Computed values

- Cr2 N1 Ta1 in Cmmm: r²SCAN+rVV10 formation energy -0.4 eV/atom
- Nb1 Pt1 S3 Se1 in P3m1: hybrid DFT (HSE06) calculated band gap 0.0 eV
- Al1 As3 Ga2 In1 P1 in Cm: hybrid DFT (HSE06) (remark: doubtful: it includes the strain energy of another functional's geometry) energy of mixing from InGa2AlP4 and InGa2AlAs4 in the P-42m structure 5.340 meV/atom
- Cd1 In2 S4 in I-4, at the lattice parameters of CdGa2S4: DFT (LDA) calculated band gap 1.2 eV; vs experiment: unstrained Cd1 In2 S4 (Fd-3m): band gap 2.35 eV (single crystal, room-temperature optical absorption)